First-principles data

Crystal, Symmetry, Case, experimental value, Theory, Result
BaUAu4, "P6/mmm, no. 191", -, -, PBE, net magnetic moment μ 0.00 μB/atom
RbKMnCl5, P4/mmm, -, -, r2SCAN+U, V/N 29.9 Å3/atom
BiMgTaO6, "P-42_1m, no. 113", -, -, "an optimally tuned hybrid (PBE-based, with a spin-orbit correction)", "offset of the lowest direct gap above the band gap, calculated with the optimally tuned hybrid 0.00 eV"
Cs2FeO4 (cesium ferrate), "P2_1/m, no. 11", -, -, PBE, net magnetic moment μ 0.00 μB/atom
FeRe2O8 (iron(II) perrhenate), "C2/m, no. 12", -, -, HSE06, net magnetic moment μ 0.00 μB/atom
SrV2O6 (strontium metavanadate), "Pmn2_1, no. 31", -, SrV2O6 (Pnma): volume = 12.49 Å³/atom (diffraction), r2SCAN+rVV10, V/N 16.0 Å3/atom
Tl3Bi2O4Br3, "P4/mmm, no. 123", -, -, HSE06, calculated VBM–CBM gap 2.32 eV
K2AgAuCl6, C2/m, "gap: HSE06, wavelength: 589, thickness: 500", -, "an independent-particle absorption spectrum (r2SCAN+rVV10, shifted to HSE06's gap)", calculated offset of the absorption edge above Eg 0.10 eV; polarization anisotropy of the absorption onset 0.57 eV; absorption coefficient at 589 nm 36.90 per μm; photovoltaic efficiency limit for an absorber thickness of 500 nm 28.9 %; birefringence at 589 nm 1.056
CaB3C, "P4/mbm, no. 127", -, -, r²SCAN, density 2.97 g cm⁻³; energy above the lowest-energy combination of other phases 65 meV/atom; cohesive energy (E_coh) 6.04 eV/atom; total density of states (TDOS) at EF 0.11 per eV per atom
Ce3Y4O12, "R3, no. 146", -, -, HSE06, calculated Eg (direct) 3.88 eV
Rb2AgCuF6, "Fm-3m, no. 225", -, -, r²SCAN, net magnetic moment μ 0.00 μB/atom
Zr3P, "Pnma, no. 62", -, -, r²SCAN, density 6.35 g cm⁻³; energy above the lowest-energy combination of other phases 19 meV/atom; cohesive energy (E_coh) 6.04 eV/atom; total density of states (TDOS) at EF 0.81 per eV per atom
Ni3Be, "P4/mmm, no. 123", ISPIN = 1, -, r²SCAN, shear modulus G 100 GPa; Young's modulus 260 GPa
Cs2PdF6, "Fm-3m, no. 225", -, -, r²SCAN, net magnetic moment μ 0.00 μB/atom
CsCaZrF7, Cmcm, -, -, r²SCAN, density 3.89 g cm⁻³; energy above the lowest-energy combination of other phases -4 meV/atom; cohesive energy (E_coh) 5.43 eV/atom
PbHgIn2Te4, I222, -, -, r2SCAN+rVV10, V/N 30.6 Å3/atom